Relaxed structures from a DFT study of interstitial Co in InSb (F-43m)

They can include metastable forms and reference structures, such as a clean host or a free molecule. Learned potentials proposed many of the starting structures, and made any amorphous part.

A periodic cell (CoIn27Sb27, charge +2, atomic moments summing to 2.6 μB), relaxed in r2SCAN+rVV10 with forces of up to 0.12 eV/Å left:
55
Lattice="9.7811 0 -9.7811 0 9.7811 -9.7811 9.7811 9.7811 0" pbc="T T T"
Sb 11.456 11.354 -17.966
Sb 17.971 17.872 -17.972
Sb 14.674 14.625 -17.94
In 9.92 13.021 -16.309
In 13.059 16.273 -16.328
In 16.335 19.438 -16.32
Sb 8.075 11.479 -14.781
Sb 11.338 8.157 -14.714
Sb 14.682 11.355 -14.695
Sb 17.927 14.612 -14.704
Sb 14.675 17.884 -14.682
Sb 11.458 14.663 -14.649
In 9.702 9.803 -13.07
In 13.068 12.983 -13.063
In 16.303 16.238 -13.077
In 13.065 19.538 -13.063
In 12.881 6.605 -12.956
In 6.534 13.068 -12.974
In 9.812 16.277 -13.026
Sb 17.974 11.318 -11.48
Sb 11.376 11.399 -11.456
Sb 11.347 4.811 -11.395
Sb 8.096 8.117 -11.444
Sb 14.67 8.121 -11.398
Sb 4.9 11.375 -11.433
Sb 14.661 14.633 -11.434
Sb 8.194 14.666 -11.382
Sb 11.441 17.916 -11.426
In 16.337 12.98 -9.919
In 9.721 6.511 -9.801
In 12.954 9.746 -9.825
In 6.51 9.756 -9.785
In 3.283 13.018 -9.804
In 9.79 13 -9.764
In 6.509 16.263 -9.777
In 13.044 16.268 -9.803
In 9.806 19.532 -9.793
Sb 4.884 8.099 -8.174
Sb 14.739 11.342 -8.185
Sb 8.15 11.36 -8.165
Sb 11.441 14.63 -8.168
Sb 8.096 4.751 -8.1
Sb 11.38 8.085 -8.15
Co 6.195 3.363 -6.593
In 3.283 3.249 -6.526
In 6.503 6.536 -6.508
In 3.275 9.734 -6.528
In 9.771 9.744 -6.534
In 6.521 12.99 -6.546
In 9.782 16.234 -6.538
Sb 8.177 8.089 -4.884
Sb 11.446 11.351 -4.936
Sb 4.856 4.911 -4.814
In 6.507 9.719 -3.292
In 9.796 12.988 -3.329

A periodic cell (CoIn27Sb27, charge +1, atomic moments summing to 1.9 μB), relaxed in r2SCAN+rVV10:
55
Lattice="9.7811 0 -9.7811 0 9.7811 -9.7811 9.7811 9.7811 0" pbc="T T T"
Sb 17.915 17.922 -17.95
Sb 11.372 11.388 -17.942
Sb 14.596 14.709 -17.897
In 13.005 9.787 -16.301
In 16.216 13.077 -16.275
In 19.515 16.293 -16.303
Sb 11.395 8.12 -14.691
Sb 8.132 11.358 -14.702
Sb 14.635 11.396 -14.668
Sb 11.367 14.623 -14.684
Sb 17.908 14.652 -14.672
Sb 14.659 17.917 -14.684
In 9.763 9.741 -13.066
In 16.257 16.263 -13.054
In 13.008 6.511 -13.027
In 16.281 9.779 -13.048
In 13.011 13.025 -13.043
In 19.528 13.026 -13.034
Sb 11.379 4.872 -11.416
Sb 8.134 8.098 -11.442
Sb 14.641 8.152 -11.43
Sb 11.382 11.375 -11.438
Sb 17.898 11.402 -11.415
Sb 14.635 14.647 -11.417
Sb 8.104 14.733 -11.412
Sb 11.407 17.938 -11.419
Sb 4.877 11.403 -11.324
Co 7.25 12.276 -10.532
In 9.748 6.484 -9.779
In 6.478 9.603 -9.759
In 13.023 9.776 -9.792
In 16.269 13.027 -9.788
In 9.809 13.058 -9.834
In 12.997 16.27 -9.8
In 12.989 3.286 -9.737
In 16.224 6.542 -9.749
Sb 8.11 4.868 -8.155
Sb 11.368 8.149 -8.19
Sb 8.029 11.418 -8.164
Sb 14.64 11.402 -8.162
Sb 4.819 8.08 -8.109
Sb 11.368 14.659 -8.14
In 9.781 9.792 -6.552
In 16.266 9.757 -6.557
In 9.738 3.232 -6.545
In 6.506 6.484 -6.497
In 12.953 6.551 -6.49
In 13.02 13.028 -6.529
Sb 4.849 4.869 -4.873
Sb 8.118 8.168 -4.919
Sb 11.385 11.421 -4.893
In 6.545 3.252 -3.324
In 9.802 6.55 -3.321
In 13.044 9.782 -3.296
In 9.753 9.772 -0.024

A periodic cell (CoIn27Sb27, charge +1, atomic moments summing to 1.9 μB), relaxed in r2SCAN+rVV10 with forces of up to 0.21 eV/Å left:
55
Lattice="9.7811 0 -9.7811 0 9.7811 -9.7811 9.7811 9.7811 0" pbc="T T T"
In 10.149 10.199 -19.196
Sb 17.973 17.994 -17.977
Sb 14.769 14.742 -17.915
Sb 11.753 11.696 -17.62
Sb 11.379 8.108 -14.69
Sb 8.141 11.376 -14.706
Sb 17.935 14.67 -14.658
Sb 14.656 17.954 -14.656
Sb 14.727 11.427 -14.637
Sb 11.472 14.704 -14.641
In 9.761 9.755 -13.063
In 16.279 16.295 -13.05
In 13.05 13.019 -13.01
Sb 14.631 8.098 -11.461
Sb 8.119 14.607 -11.474
Sb 11.38 4.842 -11.428
Sb 8.133 8.132 -11.429
Sb 17.954 11.32 -11.375
Sb 4.848 11.366 -11.441
Sb 11.39 11.375 -11.442
Sb 14.656 14.677 -11.401
Sb 11.273 17.966 -11.381
In 9.757 6.491 -9.811
In 13.009 9.733 -9.821
In 6.488 9.752 -9.809
In 9.743 12.994 -9.823
In 16.266 12.984 -9.801
In 12.947 16.286 -9.811
Sb 8.134 4.841 -8.195
Sb 4.859 8.099 -8.2
Sb 11.386 8.111 -8.184
Sb 8.122 11.368 -8.187
Sb 14.612 11.376 -8.194
Sb 11.358 14.622 -8.193
In 6.471 6.448 -6.58
In 9.741 9.728 -6.563
In 16.258 9.788 -6.563
In 12.991 13.005 -6.563
In 9.762 16.27 -6.569
In 13.063 6.559 -6.539
In 6.567 13.031 -6.531
In 9.746 3.358 -6.426
In 3.375 9.679 -6.412
Sb 8.107 8.083 -4.952
Sb 4.849 4.83 -4.937
Sb 11.355 11.372 -4.948
In 6.47 3.193 -3.312
In 3.219 6.449 -3.304
In 9.741 6.478 -3.305
In 6.518 9.709 -3.284
In 12.942 9.771 -3.272
In 9.764 12.976 -3.275
Co 8.697 8.735 -0.969
In 6.561 6.532 -0.068
In 3.398 3.381 -0.045

A periodic cell (CoIn27Sb27, charge +3, atomic moments summing to 3.1 μB), relaxed in r2SCAN+rVV10:
55
Lattice="9.7811 0 -9.7811 0 9.7811 -9.7811 9.7811 9.7811 0" pbc="T T T"
Sb 11.373 11.383 -17.934
Sb 14.593 14.709 -17.885
Sb 17.918 17.923 -17.943
In 13.007 9.789 -16.304
In 16.205 13.081 -16.27
In 19.502 16.309 -16.287
Sb 11.4 8.118 -14.695
Sb 8.133 11.352 -14.702
Sb 14.635 11.383 -14.672
Sb 11.367 14.614 -14.681
Sb 17.91 14.637 -14.678
Sb 14.67 17.906 -14.687
In 9.76 9.741 -13.07
In 16.254 16.256 -13.058
In 12.996 6.527 -13.015
In 16.274 9.791 -13.038
In 13.015 13.026 -13.049
In 19.516 13.033 -13.028
Sb 8.152 8.072 -11.463
Sb 11.387 11.36 -11.451
Sb 11.381 4.857 -11.424
Sb 14.643 8.146 -11.431
Sb 4.848 11.438 -11.363
Sb 17.897 11.393 -11.414
Sb 14.636 14.635 -11.423
Sb 8.068 14.669 -11.363
Sb 11.385 17.924 -11.4
Co 7.206 12.318 -10.502
In 9.752 6.478 -9.781
In 6.523 9.637 -9.81
In 13.022 9.779 -9.791
In 19.524 9.791 -9.79
In 9.887 13.041 -9.783
In 16.268 13.039 -9.792
In 13.017 16.287 -9.808
In 12.976 3.304 -9.713
In 16.211 6.562 -9.726
Sb 8.115 4.856 -8.164
Sb 11.377 8.13 -8.199
Sb 14.645 11.393 -8.174
Sb 4.845 8.122 -8.146
Sb 8.073 11.433 -8.142
Sb 11.4 14.688 -8.116
In 16.258 9.769 -6.556
In 9.736 3.24 -6.541
In 6.516 6.51 -6.535
In 12.948 6.556 -6.477
In 9.809 9.744 -6.518
In 13.024 13.016 -6.534
Sb 4.825 4.909 -4.916
Sb 8.106 8.143 -4.898
Sb 11.384 11.419 -4.888
In 6.497 3.262 -3.4
In 9.797 6.525 -3.307
In 13.017 9.743 -3.311

A periodic cell (CoIn27Sb27, atomic moments summing to 1.1 μB), relaxed in r2SCAN+rVV10 with forces of up to 0.16 eV/Å left:
55
Lattice="9.7811 0 -9.7811 0 9.7811 -9.7811 9.7811 9.7811 0" pbc="T T T"
Sb 11.369 11.397 -17.938
Sb 14.605 14.697 -17.905
Sb 17.905 17.924 -17.943
In 13.019 9.782 -16.32
In 16.239 13.065 -16.285
Sb 11.406 8.102 -14.711
Sb 8.142 11.382 -14.682
Sb 14.638 11.398 -14.674
Sb 11.369 14.654 -14.675
Sb 17.906 14.656 -14.673
Sb 14.662 17.931 -14.675
In 9.783 9.731 -13.083
In 6.522 13.008 -13.053
In 13.012 13.027 -13.052
In 19.533 13.024 -13.046
In 16.271 16.279 -13.048
Sb 11.37 4.883 -11.423
Sb 8.138 8.117 -11.438
Sb 14.643 8.146 -11.425
Sb 4.855 11.44 -11.352
Sb 11.381 11.385 -11.449
Sb 17.899 11.398 -11.419
Sb 8.106 14.703 -11.401
Sb 14.636 14.654 -11.422
Sb 11.402 17.937 -11.426
Co 7.187 12.231 -10.471
In 12.981 3.287 -9.754
In 9.743 6.497 -9.785
In 16.239 6.527 -9.759
In 6.484 9.655 -9.777
In 13.014 9.78 -9.801
In 9.756 13.001 -9.819
In 16.271 13.032 -9.789
In 12.988 16.271 -9.794
Sb 8.114 4.874 -8.151
Sb 11.37 8.152 -8.183
Sb 14.637 11.401 -8.162
Sb 11.353 14.63 -8.176
Sb 4.84 8.099 -8.146
Sb 8.061 11.425 -8.144
In 9.766 9.796 -6.554
In 9.746 3.243 -6.53
In 6.491 6.497 -6.503
In 12.972 6.557 -6.494
In 16.279 9.78 -6.537
In 13.011 13.041 -6.528
In 9.739 16.275 -6.544
Sb 4.875 4.851 -4.872
Sb 8.127 8.157 -4.916
Sb 11.391 11.404 -4.896
In 3.273 0.016 -3.268
In 3.244 6.498 -3.258
In 9.765 6.53 -3.279
In 6.498 9.77 -3.275
In 9.756 9.767 -0.017

A periodic cell (CoIn27Sb27, atomic moments summing to 1.2 μB), relaxed in r2SCAN+rVV10 with forces of up to 0.24 eV/Å left:
55
Lattice="9.7811 0 -9.7811 0 9.7811 -9.7811 9.7811 9.7811 0" pbc="T T T"
Sb 14.792 14.573 -18.071
Sb 11.418 11.542 -17.799
Sb 17.794 17.961 -17.793
In 13.169 16.211 -16.492
In 6.334 9.785 -16.108
In 9.867 13.275 -16.1
Sb 14.789 11.254 -14.779
Sb 18.072 14.573 -14.784
Sb 11.413 8.124 -14.69
Sb 8.164 11.437 -14.688
Sb 11.757 14.821 -14.488
Sb 14.557 17.715 -14.546
In 16.496 16.207 -13.152
In 9.759 9.759 -13.075
In 13.136 12.768 -13.128
In 6.521 13.017 -13.04
In 9.851 16.392 -12.993
In 12.908 19.442 -12.909
Co 12.65 16.662 -12.655
Sb 14.49 14.819 -11.735
Sb 4.874 11.337 -11.456
Sb 8.219 14.653 -11.475
Sb 11.429 4.878 -11.425
Sb 8.165 8.109 -11.435
Sb 14.698 8.122 -11.412
Sb 11.436 11.321 -11.432
Sb 17.792 11.551 -11.41
Sb 11.103 18.15 -11.152
In 12.962 16.427 -9.867
In 9.789 6.498 -9.783
In 6.528 9.75 -9.815
In 13.084 9.758 -9.757
In 3.261 12.983 -9.829
In 9.836 13.023 -9.837
In 16.102 13.281 -9.846
In 6.626 16.301 -9.838
In 9.473 0.331 -9.469
Sb 8.158 4.865 -8.152
Sb 4.903 8.111 -8.197
Sb 11.443 8.108 -8.162
Sb 8.225 11.351 -8.222
Sb 14.685 11.441 -8.156
Sb 11.466 14.668 -8.231
In 3.246 9.719 -6.583
In 6.59 12.975 -6.584
In 9.837 16.306 -6.615
In 6.531 6.498 -6.539
In 9.821 9.747 -6.526
In 13.029 13.028 -6.528
Sb 4.899 4.868 -4.905
Sb 8.189 8.108 -4.913
Sb 11.454 11.342 -4.876
In 0.051 3.201 -3.252
In 3.284 6.51 -3.278
In 6.595 9.716 -3.24

A periodic cell (CoIn27Sb27, atomic moments summing to 1.1 μB), relaxed in r2SCAN+rVV10 with forces of up to 0.14 eV/Å left:
55
Lattice="9.7811 0 -9.7811 0 9.7811 -9.7811 9.7811 9.7811 0" pbc="T T T"
Sb 14.794 14.69 -18.053
Sb 11.467 11.469 -17.979
Sb 17.995 17.966 -17.992
In 13.137 9.991 -16.238
In 13.241 16.116 -16.192
Sb 18.053 14.687 -14.788
Sb 11.481 8.238 -14.707
Sb 8.199 11.449 -14.71
Sb 14.733 18.009 -14.732
Sb 14.605 11.8 -14.601
Sb 11.401 14.613 -14.562
Co 13.883 14.4 -13.895
In 16.159 16.081 -13.251
In 9.614 9.614 -13.106
In 16.246 10.003 -13.122
In 12.569 12.764 -12.595
Sb 8.002 7.926 -11.514
Sb 14.717 8.236 -11.483
Sb 4.945 11.418 -11.452
Sb 17.998 11.468 -11.461
Sb 8.213 14.675 -11.458
Sb 11.454 4.93 -11.446
Sb 14.542 14.581 -11.4
Sb 11.45 17.966 -11.44
Sb 11.121 11.014 -11.133
In 6.535 9.707 -9.863
In 6.576 3.292 -9.838
In 9.79 6.538 -9.806
In 3.296 6.59 -9.773
In 9.711 13.037 -9.703
In 13.104 9.618 -9.632
Sb 8.149 4.921 -8.158
Sb 8.153 11.289 -8.153
Sb 14.705 11.442 -8.204
Sb 11.456 14.673 -8.2
Sb 4.884 8.232 -8.114
Sb 11.493 7.944 -8.028
In 6.593 0.054 -6.595
In 9.834 3.302 -6.575
In 0.119 6.596 -6.587
In 6.625 13.07 -6.62
In 3.308 3.284 -6.548
In 6.54 6.577 -6.534
In 9.864 9.714 -6.526
Sb 4.915 4.93 -4.913
Sb 8.109 8.243 -4.879
Sb 11.458 11.416 -4.939
In 3.298 0.024 -3.29
In 0.073 3.301 -3.315
In 6.553 3.289 -3.301
In 3.29 6.574 -3.285
In 9.779 6.607 -3.291
In 3.318 3.297 -0.062
In 6.598 6.594 -0.119
In 0.056 0.056 -0.04

A periodic cell (CoIn64Sb64, charge +2, atomic moments summing to 2.5 μB), relaxed in r2SCAN+rVV10:
129
Lattice="-13.0415 0 13.0415 0 13.0415 13.0415 -13.0415 13.0415 0" pbc="T T T"
In -9.769 9.775 0.043
In -13.033 13.039 0.029
In -3.289 6.491 3.231
In -0.011 3.242 3.253
In -9.787 6.518 3.268
In -13.039 9.786 3.275
In -6.536 9.77 3.26
In -9.783 13.045 3.279
Sb -4.9 4.88 4.895
Sb -8.165 8.151 4.894
Sb -11.413 11.414 4.898
Sb -14.673 14.658 4.888
In -3.266 3.243 6.51
In -9.776 3.292 6.528
In -13.04 6.536 6.525
In -6.534 6.52 6.511
In -0.045 6.478 6.469
In -16.288 9.784 6.523
In -9.787 9.786 6.522
In -3.307 9.751 6.473
In -19.531 13.038 6.526
In -13.042 13.04 6.522
In -6.539 13.041 6.524
In -9.792 16.298 6.527
Sb -4.91 8.151 8.146
Sb -8.164 11.415 8.149
Sb -11.416 14.666 8.149
Sb -14.682 17.912 8.145
Sb -8.15 4.905 8.165
Sb -11.411 8.159 8.152
Sb -14.666 11.412 8.151
Sb -17.924 14.671 8.165
In -3.273 6.516 9.749
In -13.036 3.29 9.786
In -6.511 3.274 9.777
In -16.296 6.518 9.778
In -9.781 6.543 9.781
In -19.523 9.773 9.792
In -13.04 9.786 9.776
In -6.534 9.791 9.77
In -16.285 13.043 9.78
In -9.787 13.044 9.777
In -22.796 13.054 9.8
In -13.039 16.298 9.771
In -6.526 16.305 9.785
In -9.74 19.57 9.835
In -13.026 22.835 9.872
Sb -11.397 4.902 11.41
Sb -14.669 8.15 11.398
Sb -8.148 8.164 11.412
Sb -17.92 11.423 11.414
Sb -11.415 11.415 11.401
Sb -4.891 11.402 11.405
Sb -21.175 14.69 11.423
Sb -14.669 14.681 11.411
Sb -8.16 14.67 11.41
Sb -17.927 17.946 11.411
Sb -11.426 17.935 11.41
Sb -14.694 21.178 11.406
In -9.783 3.271 13.046
In -13.051 6.518 13.026
In -6.523 6.534 13.036
In -16.302 9.77 13.026
In -9.79 9.791 13.027
In -3.259 9.796 13.05
In -19.556 13.041 13.046
In -13.039 13.042 13.025
In -6.526 13.05 13.043
In -16.299 16.312 13.034
In -9.782 16.304 13.046
In -3.264 16.297 13.043
In -6.516 19.544 13.047
In -13.038 19.575 13.049
Sb -11.413 8.148 14.648
Sb -14.68 11.417 14.648
Sb -14.667 4.881 14.663
Sb -17.94 8.153 14.664
Sb -21.188 11.426 14.687
Sb -8.163 11.4 14.677
Sb -24.437 14.672 14.678
Sb -17.935 14.688 14.667
Sb -11.428 14.663 14.681
Sb -4.888 14.661 14.675
Sb -21.188 17.941 14.67
Sb -14.683 17.947 14.666
Sb -8.157 17.928 14.681
Sb -17.933 21.194 14.668
Sb -11.417 21.192 14.688
Sb -14.664 24.445 14.68
In -9.808 6.511 16.283
In -13.082 9.75 16.254
In -6.513 9.793 16.302
In -16.328 13.022 16.274
In -9.743 13.086 16.31
In -19.569 16.31 16.305
In -13.04 16.33 16.292
In -6.522 16.296 16.299
In -16.301 19.578 16.307
In -16.299 26.076 16.302
Sb -14.698 8.131 17.901
Sb -17.956 11.419 17.922
Sb -11.465 11.385 17.927
Sb -21.193 14.682 17.937
Sb -14.72 14.697 17.885
Sb -24.455 17.91 17.918
Sb -17.94 17.944 17.927
Sb -11.421 17.936 17.942
Sb -21.196 21.171 17.906
Sb -14.669 21.195 17.935
Sb -17.922 24.443 17.935
Sb -8.138 14.677 17.973
In -13.057 13.186 19.544
In -16.313 16.328 19.569
In -19.559 19.571 19.572
In -22.733 22.823 19.578
Co -12.352 10.488 20.301
Sb -14.696 11.4 21.137
Sb -17.931 14.666 21.18
Sb -11.385 14.691 21.218
Sb -21.203 17.938 21.186
Sb -14.664 17.937 21.186
Sb -24.48 21.142 21.156
Sb -17.917 21.191 21.187
Sb -21.159 24.464 21.223
In -16.305 13.095 22.87
Sb -17.925 17.926 24.448
Sb -14.631 14.679 24.468
Sb -21.171 21.219 24.478
Sb -24.416 24.468 24.487

A periodic cell (CoIn64Sb64, charge +1, atomic moments summing to 1.9 μB), relaxed in r2SCAN+rVV10:
129
Lattice="-13.0415 0 13.0415 0 13.0415 13.0415 -13.0415 13.0415 0" pbc="T T T"
In -13.042 13.04 0.009
In -3.257 6.497 3.261
In -6.554 9.633 3.293
In -13.037 9.783 3.257
In -16.301 13.042 3.264
In -9.807 13.069 3.299
In -13.047 16.303 3.274
Sb -4.89 4.881 4.893
Sb -8.194 8.1 4.948
Sb -11.422 11.411 4.902
Sb -14.674 14.67 4.898
In -9.774 3.26 6.517
In -6.504 6.495 6.546
In -0.007 6.531 6.53
In -9.798 9.793 6.542
In -13.047 13.046 6.53
In -16.301 16.3 6.528
In -9.807 16.334 6.544
In -6.565 13.074 6.558
Sb -4.884 8.178 8.129
Sb -14.665 11.398 8.147
Sb -8.148 4.873 8.167
Sb -11.414 8.137 8.155
Sb -8.164 11.412 8.17
Sb -17.935 14.667 8.151
Sb -11.418 14.677 8.158
Sb -14.678 17.939 8.153
In -13.038 3.255 9.782
In -9.778 6.515 9.786
In -3.259 6.542 9.771
In -13.043 9.77 9.784
In -6.514 9.785 9.783
In -0.002 9.784 9.784
In -22.817 13.039 9.777
In -16.298 13.033 9.76
In -9.793 13.049 9.793
In -3.263 13.044 9.789
In -19.559 16.283 9.796
In -13.043 16.315 9.781
In -6.532 16.305 9.789
In -9.793 19.567 9.783
Sb -11.408 4.883 11.412
Sb -14.669 8.133 11.41
Sb -8.144 8.149 11.405
Sb -17.912 11.385 11.386
Sb -11.412 11.401 11.408
Sb -4.89 11.414 11.415
Sb -14.653 14.645 11.392
Sb -21.203 14.665 11.435
Sb -8.156 14.672 11.418
Sb -17.937 17.945 11.4
Sb -11.414 17.937 11.419
Sb -14.67 21.198 11.415
In -13.038 6.511 13.045
In -6.518 6.529 13.046
In -16.296 9.765 13.033
In -9.773 9.779 13.037
In -3.258 9.786 13.043
In -19.514 13.046 12.986
In -13.027 13.033 13.041
In -6.522 13.043 13.044
In -16.242 16.332 12.974
In -9.789 16.3 13.043
In -3.258 16.293 13.042
In -6.521 19.537 13.038
In -13.03 19.58 13.045
In -22.829 16.308 13.063
Sb -14.668 4.88 14.67
Sb -17.919 8.123 14.659
Sb -11.408 8.15 14.662
Sb -21.197 11.406 14.74
Sb -14.662 11.394 14.655
Sb -8.149 11.409 14.669
Sb -24.46 14.676 14.68
Sb -11.413 14.667 14.674
Sb -4.888 14.668 14.672
Sb -17.927 14.751 14.678
Sb -21.2 17.949 14.675
Sb -14.665 17.939 14.674
Sb -8.152 17.923 14.672
Sb -17.93 21.198 14.672
Sb -11.385 21.215 14.669
Sb -14.67 24.453 14.676
Co -18.82 12.309 15.574
In -9.789 6.532 16.309
In -13.025 9.781 16.296
In -6.522 9.783 16.303
In -9.777 13.039 16.299
In -16.233 13.076 16.268
In -19.593 16.339 16.333
In -13.05 16.29 16.299
In -6.52 16.294 16.302
In -9.794 19.543 16.293
In -16.303 19.568 16.299
Sb -14.662 8.144 17.905
Sb -17.998 11.427 17.937
Sb -11.409 11.413 17.929
Sb -8.149 14.666 17.931
Sb -24.465 17.946 17.934
Sb -17.933 17.947 17.94
Sb -11.419 17.919 17.93
Sb -21.195 21.197 17.933
Sb -14.662 21.188 17.926
Sb -17.927 24.449 17.93
Sb -21.213 14.7 17.954
Sb -14.677 14.677 17.959
In -16.26 9.779 19.538
In -9.784 9.783 19.561
In -13.028 13.038 19.567
In -16.322 16.312 19.574
In -19.571 19.57 19.565
In -13.043 19.555 19.56
In -16.295 22.818 19.553
In -19.559 26.078 19.557
Sb -14.672 11.423 21.192
Sb -17.937 14.677 21.205
Sb -11.402 14.674 21.192
Sb -21.194 17.943 21.202
Sb -14.669 17.925 21.194
Sb -24.455 21.202 21.193
Sb -17.921 21.186 21.183
Sb -21.192 24.453 21.188
In -16.303 19.554 22.82
In -19.561 22.813 22.796
Sb -21.167 21.178 24.439
Sb -14.665 14.667 24.454
Sb -17.927 17.921 24.451
Sb -24.45 24.462 24.453
In -22.799 22.813 26.037

A periodic cell (CoIn27Sb27, charge +1, atomic moments summing to 1.9 μB), relaxed in r2SCAN+rVV10 with forces of up to 0.23 eV/Å left:
55
Lattice="9.7811 0 -9.7811 0 9.7811 -9.7811 9.7811 9.7811 0" pbc="T T T"
Sb 11.401 11.39 -17.975
Sb 14.66 14.635 -17.975
Sb 17.939 17.899 -18.003
In 13.029 16.243 -16.342
Sb 18.011 14.659 -14.786
Sb 14.634 17.936 -14.758
Sb 11.466 8.146 -14.718
Sb 8.145 11.404 -14.717
Sb 14.669 11.434 -14.666
Sb 11.371 14.653 -14.712
In 6.687 6.665 -13.247
In 9.828 9.805 -13.125
In 13.087 13.139 -13.079
In 13.031 19.523 -13.058
Sb 11.401 4.857 -11.45
Sb 4.87 11.382 -11.45
Sb 8.121 14.657 -11.467
Sb 14.811 14.804 -11.508
Sb 11.361 17.909 -11.459
Sb 14.657 8.117 -11.448
Sb 8.214 8.194 -11.437
Sb 17.886 11.412 -11.443
Sb 11.437 11.407 -11.341
Co 12.801 13.419 -10.379
In 13.048 16.332 -9.861
In 9.76 6.467 -9.827
In 13.025 9.666 -9.761
In 6.49 9.75 -9.83
In 9.656 13.012 -9.79
In 16.245 13.027 -9.815
Sb 8.116 4.862 -8.192
Sb 4.875 8.136 -8.173
Sb 11.364 8.079 -8.157
Sb 8.097 11.351 -8.155
Sb 14.632 11.376 -8.189
Sb 11.472 14.548 -8.228
In 9.768 3.236 -6.58
In 0.083 6.549 -6.619
In 6.501 6.494 -6.561
In 16.329 9.756 -6.576
In 9.761 9.745 -6.545
In 3.285 9.815 -6.549
In 6.51 13.04 -6.543
In 13.039 12.957 -6.472
Sb 4.886 4.862 -4.921
Sb 8.102 8.139 -4.929
Sb 11.368 11.353 -4.885
In 6.502 3.221 -3.293
In 3.252 6.48 -3.289
In 9.743 6.509 -3.316
In 6.496 9.767 -3.281
In 9.755 13.025 -3.281
In 3.246 3.233 -0.038
In 6.5 6.49 -0.035
In 9.757 9.791 -0.049

A periodic cell (CoIn27Sb27, charge +1, atomic moments summing to 1.9 μB), relaxed in r2SCAN+rVV10 with forces of up to 0.20 eV/Å left:
55
Lattice="9.7811 0 -9.7811 0 9.7811 -9.7811 9.7811 9.7811 0" pbc="T T T"
Sb 11.44 11.445 -17.98
Sb 14.713 14.716 -18.008
Sb 17.964 17.96 -17.963
In 16.298 13.126 -16.298
In 13.122 16.325 -16.331
Sb 11.456 8.183 -14.703
Sb 8.186 11.463 -14.705
Sb 18.006 14.711 -14.713
Sb 14.708 17.994 -14.711
Sb 14.621 11.493 -14.62
Sb 11.527 14.637 -14.643
Co 14.126 14.066 -14.133
In 9.681 9.686 -13.124
In 16.341 9.845 -13.056
In 9.862 16.326 -13.065
In 16.324 16.317 -13.127
In 12.667 12.708 -12.672
Sb 14.701 8.185 -11.456
Sb 14.637 14.631 -11.53
Sb 8.205 14.69 -11.458
Sb 11.443 4.923 -11.44
Sb 8.108 8.108 -11.403
Sb 4.925 11.441 -11.439
Sb 17.982 11.447 -11.438
Sb 11.446 17.982 -11.443
Sb 11.125 11.114 -11.135
In 13.068 16.322 -9.859
In 6.551 3.295 -9.846
In 9.796 6.508 -9.797
In 6.501 9.791 -9.788
In 13.118 9.694 -9.685
In 9.672 13.082 -9.67
Sb 8.158 4.898 -8.16
Sb 4.884 8.152 -8.166
Sb 14.702 11.462 -8.187
Sb 11.457 14.686 -8.203
Sb 11.396 8.115 -8.116
Sb 8.081 11.399 -8.082
In 6.571 0.06 -6.57
In 9.848 3.296 -6.552
In 0.072 6.565 -6.581
In 3.282 9.842 -6.559
In 3.288 3.292 -6.542
In 6.541 6.548 -6.538
In 9.787 9.794 -6.495
Sb 4.916 4.915 -4.915
Sb 8.164 8.153 -4.883
Sb 11.442 11.439 -4.922
In 3.291 0.045 -3.284
In 0.047 3.287 -3.285
In 6.547 3.293 -3.285
In 3.289 6.546 -3.286
In 6.584 6.568 -0.072
In 0.026 0.025 -0.022
In 3.289 3.286 -0.04

A periodic cell (CoIn27Sb27, charge +2, net moment 3 μB), relaxed in HSE06:
55
Lattice="9.7811 0 -9.7811 0 9.7811 -9.7811 9.7811 9.7811 0" pbc="T T T"
In 9.789 9.795 -19.543
Sb 11.426 11.384 -17.911
Sb 14.68 14.652 -17.927
Sb 17.936 17.895 -17.947
In 9.78 6.53 -16.269
In 6.628 9.78 -16.283
In 9.81 13.009 -16.284
In 16.287 13.028 -16.282
Sb 11.423 8.135 -14.658
Sb 14.666 11.399 -14.665
Sb 11.413 14.652 -14.658
Sb 17.923 14.661 -14.672
Sb 14.649 17.86 -14.69
Sb 8.183 11.41 -14.623
In 9.77 3.322 -12.974
In 6.571 6.509 -12.964
In 13.048 6.525 -13.027
In 9.812 9.756 -13.023
In 16.292 9.782 -13.043
In 6.554 13.047 -13.007
In 13.048 13.026 -13.042
In 3.27 9.79 -12.921
Sb 11.457 4.877 -11.381
Sb 14.678 8.148 -11.409
Sb 8.171 8.163 -11.376
Sb 4.939 11.414 -11.371
Sb 11.41 11.414 -11.41
Sb 17.926 11.385 -11.4
Sb 8.169 14.693 -11.394
Sb 14.65 14.656 -11.397
Sb 11.389 17.902 -11.4
In 6.568 3.316 -9.77
In 3.274 6.535 -9.766
In 9.759 6.468 -9.789
In 16.278 6.51 -9.782
In 12.998 9.738 -9.811
In 9.764 13.016 -9.79
In 6.527 9.757 -9.733
In 3.271 13.01 -9.749
Sb 11.383 8.118 -8.17
Sb 11.361 14.692 -8.187
Sb 8.168 4.874 -8.091
Sb 4.892 8.135 -8.124
Sb 8.141 11.419 -8.141
Sb 14.627 11.369 -8.15
In 12.996 6.472 -6.563
In 9.743 9.742 -6.559
In 3.245 3.412 -6.532
In 6.525 6.524 -6.5
In 3.268 9.764 -6.5
Co 13.733 10.47 -5.774
Sb 8.146 8.152 -4.878
Sb 11.388 11.384 -4.925
Sb 4.92 4.889 -4.848
In 9.779 6.515 -3.284
